Task: estimate the DFT-LDA result for RbMgBiCl6 (P312, trigonal).
Answer: mean electron mass 1.10 m_e

Task: estimate the optB88-vdW result for IrPt (I41/amd, tetragonal).
Answer: density of states within about 0.2 eV of the Fermi level 1.136 states/eV per atom and mean Fermi velocity 4.563 10⁵ m/s

Task: estimate the DFT-LDA result for orthorhombic nickel germanide (-1% axial strain in the [001] direction).
Answer: density of states within about 0.2 eV of the Fermi level 0.285 states/eV per atom

Q: What does DFT (r2SCAN) give for Sc4As3S (Cmmm, orthorhombic)?
A: The volume is 19.8 Å³/atom.

Task: estimate the DFT (r2SCAN) result for V2Ru4ZnSi (P4/nmm, tetragonal) ((100) in-plane biaxial strain of +1.5%).
Answer: volume 13.3 Å³/atom

Task: estimate the SCAN+rVV10 result for La3Ga4Sn2 (C2/m, monoclinic).
Answer: density of states within about 0.2 eV of the Fermi level 0.339 states/eV per atom

Q: What does PET-MAD-S 1.6 (machine-learned potential) give for CuAu-type NbIr ((100) in-plane biaxial strain of -1.6%)?
A: The energy relative to the unstrained cell is 9.044 meV/atom and the mean in-plane stress, positive in tension is -5.716 GPa.

Task: estimate the PBEsol+DMFT result for CoAg6Al (P4/mmm) (on the lattice of CoPt6Al).
Answer: largest lasting moment of a d shell in the paramagnet 1.761 μB and largest instantaneous moment of a d shell 1.895 μB

Q: What does r²SCAN-L give for Ti3Al (P63/mmc) (+1.2% biaxial strain in the (10-10) plane)?
A: The energy relative to the unstrained cell is 2.893 meV/atom and the mean in-plane stress, positive in tension is 2.749 GPa.

In experiments on URe2 (P63/mmc), the volume is 18.24 Å³/atom (diffraction).
Task: estimate the MACE-MPA-0 (machine-learned potential) result for URe2 (P63/mmc).
Answer: volume 18.1 Å³/atom

Task: estimate the DFT (r2SCAN) result for Rb3NiH6 (Fm-3m, cubic).
Answer: lowest optical phonon at the zone centre (negative if imaginary) 77.41 cm⁻¹

Task: estimate the DFT (PBEsol) result for Sr2CuPd3P4 (P-4m2, tetragonal).
Answer: density of states within about 0.2 eV of the Fermi level 0.345 states/eV per atom

Q: What does BEEF-vdW give for CaInF6 (Fm-3m, cubic) ((001) in-plane biaxial strain of +1.5%) (remark: doubtful: the average over energy may be far from the value at the Fermi level itself, and can even change the other way)?
A: The density of states within about 0.2 eV of the Fermi level is 1.742 states/eV per atom.

Task: estimate the SCAN result for perovskite magnesium metagermanate (remark: doubtful: it includes the strain energy of another functional's geometry).
Answer: energy relative to the P4mm structure -225.1 meV/atom

Task: estimate the hybrid DFT (HSE06) result for NaAlSiSe4 (I-4, tetragonal).
Answer: calculated smallest direct gap 3.855 eV and hole mass (harmonic mean over directions) 1.229 m_e

Task: estimate the hybrid DFT (HSE06) result for Ba3SrNi2Sb2O12 (P-4m2) (on the lattice of Ba3SrNi2Bi2O12).
Answer: net moment 0.10 μB/atom

Task: estimate the hybrid DFT (HSE06) result for CrRu5Si4 (P4/mmm, tetragonal) (remark: not the ground state).
Answer: calculated band gap 0.00 eV

Q: What does DFT (PBEsol) give for MgLuCu2 (Amm2, orthorhombic)?
A: The energy of formation is -0.15 eV/atom.

Q: What does DFT (r2SCAN) give for La2MoO6 (I-42m, tetragonal) (P = 6 GPa)?
A: The change in volume is -4.895 %.

Q: What does DFT (r2SCAN) give for Na2VS2F (C2/m) (+3.38% shear strain between [010] and [100])?
A: The net moment is 0.00 μB/atom.

Task: estimate the DFT (PBEsol) result for La2Ni3ZnSb4 (P-4m2, tetragonal) (remark: doubtful: the average over energy may be far from the value at the Fermi level itself, and can even change the other way).
Answer: density of states within about 0.2 eV of the Fermi level 0.398 states/eV per atom

Q: What does hybrid DFT (HSE06) give for Al3Se3S (R-3m, rhombohedral)?
A: The volume is 20.5 Å³/atom.

Task: estimate the DFT-LDA result for Na3InCl6 (R3, rhombohedral) (P = 4 GPa).
Answer: volume 21.0 Å³/atom

Q: What does hybrid DFT (HSE06) give for Cd5S2Se3 (I4/mmm, tetragonal) (-1.2% axial strain in the [001] direction)?
A: The calculated smallest direct gap is 1.400 eV.

Task: estimate the MACE-MPA-0 (machine-learned potential) result for Co3Cu (Pmmn).
Answer: elastic Debye temperature 423.9 K

Task: estimate the DFT-LDA result for Ag2PdO2 (Immm, orthorhombic) ((010) in-plane biaxial strain of -2%).
Answer: energy relative to the unstrained cell 7.209 meV/atom and mean in-plane stress, positive in tension -4.801 GPa

Q: What does PET-OMAD-S (machine-learned potential) give for Pb3Se4 (C2/m)?
A: The shear modulus (Hill average) is 10.52 GPa, the Young's modulus (Hill average) is 28.22 GPa, the Poisson's ratio (Hill average) is 0.341, the longitudinal speed of sound in a polycrystal is 2.408 km/s, the transverse speed of sound in a polycrystal is 1.183 km/s and the elastic Debye temperature is 127.9 K.

In experiments on unstrained Bi2O3 (phase not stated), the band gap is 2.8 eV (300 K, direct).
Task: estimate the DSH result for bismuth(III) oxide (P31c, trigonal) ((0001) in-plane biaxial strain of -2.4%).
Answer: calculated band gap 2.56 eV

Q: What does hybrid DFT (HSE06) give for ZnPb2SnTe4 (P2/m, monoclinic)?
A: The density of states within about 0.2 eV of the Fermi level is 0.061 states/eV per atom.

Task: estimate the MS0 result for TaTi5 (P6/mmm, hexagonal).
Answer: energy of formation 0.05 eV/atom

Task: estimate the hybrid DFT (HSE06) result for In2Ga2BAs5 (Cm, monoclinic) (-1% axial strain in the [100] direction).
Answer: volume 22.5 Å³/atom

Q: What does PET-MAD-S 1.6 (machine-learned potential) give for Ta4Mo3 (P6/mmm, hexagonal)?
A: The energy of formation is -0.05 eV/atom.